Simulation summary

rhombohedral double perovskite Ba2BiSbO6, (0001) plane strained biaxially by +1% by PET-MAD-S 1.6 (machine-learned potential) -> average volume per atom 15.9 Å³/atom; vs experiment: unstrained Ba2BiSbO6 (R-3): volume 15.66 Å³/atom (diffraction)
tetragonal neptunium chloride (NpCl4) [I41/amd, tetragonal] by PBEsol+U -> total magnetic moment per atom 0.60 Bohr magnetons per atom
trigonal Zr3TiC2Sn2 [P3m1, trigonal], uniaxial strain ε = +2.4% along [11-20] by r2SCAN -> average lateral strain -0.558 %
wolframite InTaO4 [P2/c] by PBEsol -> average volume per atom 12.1 Å³/atom; vs experiment: volume 11.98 Å³/atom (diffraction)
orthorhombic Mg2PN3 [Cmc21, orthorhombic], (100) plane strained biaxially by +2.4% by PBEsol -> average volume per atom 11.2 Å³/atom; vs experiment: unstrained Mg2PN3 (Cmc21): volume 10.87 Å³/atom (diffraction)
RhGa2Al6 [P-62m] by HSE06 (remark: without LO-TO splitting) -> top zone-centre optical mode 314 cm⁻¹
rhombohedral niobium tin sulfide (NbSn2S6) [R-3, rhombohedral] by LDA -> average DOS within approximately ±0.2 eV of the Fermi level 0.269 states/eV per atom
trigonal BaMgAg2V2O8 [P-3, trigonal], uniaxial strain ε = -0.8% along [0001] by HSE06+BSE -> binding energy Eb of the lowest-energy direct exciton 0.998 eV, first bright exciton energy EX 3.756 eV, BSE refractive index at 589 nm 2.172